{"compound": "Ti2TaAl9", "space_group": "Fmmm", "method": "r2SCAN+D3(BJ)", "volume [Å³ per atom]": 15}
{"compound": "platinum", "system": "+3% [111] uniaxial strain, lateral dimensions fixed", "method": "hybrid DFT (HSE06)", "theoretical band gap [eV]": 0.0, "measured": "unstrained Pt (Fm-3m): band gap = 0 eV (a metal, no gap)"}
{"compound": "CaScCu2Si2", "space_group": "P-3m1", "system": "lattice fixed to that of CaScCu2Ge2", "method": "r2SCAN-L", "theoretical band gap [eV]": 0.0}
{"compound": "magnesium antimonate", "space_group": "P-31m", "method": "DFT (PBEsol)", "static dielectric constant": 10}